Crystal & Space group & System & Method & Remark & Result & measured \\
\hline
In2AsP & P-4m2 & - & r2SCAN & - & electronic permittivity by r2SCAN 11.27 & - \\
InTiHfN & P-3m1 & (0001) face & r2SCAN & - & surface energy 1.9 J/m2 & - \\
Re3TiSc2 & R-3m & - & r2SCAN & - & formation energy -0.3 eV/atom & - \\
CuNi4U & F-43m & (210) face & r2SCAN & - & surface energy 2.3 J/m2 & - \\
VTaCa2O6 & P21/m & - & r2SCAN+U & - & net magnetic moment 0.0 μB/atom & - \\
TiGeSi & C2/c & interstitial Cl & r2SCAN & - & binding energy of one added Cl atom -3.91 eV; volume that one added Cl atom takes up 27.2 Å³; change of the cell's net moment with one Cl atom added 0.00 μB & - \\
clinopyroxene zinc metasilicate & C2/c & - & a hybrid's calculation of manganese's light (HSE06 ΔSCF on r2SCAN+U's structure, scaled to measurement) & - & energy of Mn²⁺'s emission 1.839 eV & - \\
BeGeN2 & Pna21 & - & r2SCAN, harmonic & - & lowest optical phonon at Γ (negative if imaginary) by r2SCAN 183 cm⁻¹; highest phonon at Γ without the LO shift by r2SCAN 824 cm⁻¹; lowest phonon among the waves that double the cell (negative if imaginary) by r2SCAN 139 cm⁻¹; most imaginary phonon (negative, or 0 if there is none) by r2SCAN 0 cm⁻¹; top of the phonon spectrum by r2SCAN 933 cm⁻¹; mean phonon frequency by r2SCAN 545 cm⁻¹ & - \\
InTaO3 & C2/m & - & r2SCAN & - & depth of the self-trapped hole's level 1.27 eV; hole self-trapping energy 0.58 eV & - \\
Ta2MgN4 & Cmcm & S_i defect & the study of a defect (r2SCAN, against HSE06's band edges) & - & defect's formation energy in mid-gap, under the growth that favours it 1.19 eV; interstitial's formation energy in mid-gap, from its element -0.32 eV & - \\
beta-potassium bismuth sulfide & - & (10-14) face & r2SCAN+rVV10 & - & surface energy 0.3 J/m2 & - \\
InHo2Se & Cmcm & - & r2SCAN & - & density 8.58 g/cm³; energy above competing phases -1 meV/atom; states at Fermi level 0.42 per eV per atom & - \\
BiBO3 (bismuth orthoborate) & P21/c & (010) face, against: water & r2SCAN+rVV10 & about 1.0 eV less on a face of like energy & semilocal ionisation energy 6.03 eV; semilocal electron affinity 2.34 eV & - \\
paramontroseite vanadium dioxide & - & - & r2SCAN & - & density 4.35 g/cm³; energy above competing phases 68 meV/atom; cohesive energy 6.02 eV/atom; states at Fermi level 0.41 per eV per atom & density = 4 g/cm³ (paramontroseite, orthorhombic); VO2 (monoclinic, P21/c): cohesive energy = 5.9241 eV per atom (0 K) \\
AlAsO4 & P3121 & start: r²SCAN & GW (G0W0 from r2SCAN) & - & computed band gap 8.0 eV & - \\
GeAs2Se4 & R-3m & - & r2SCAN+rVV10 & - & shear modulus 29 GPa; Young's modulus 72 GPa & - \\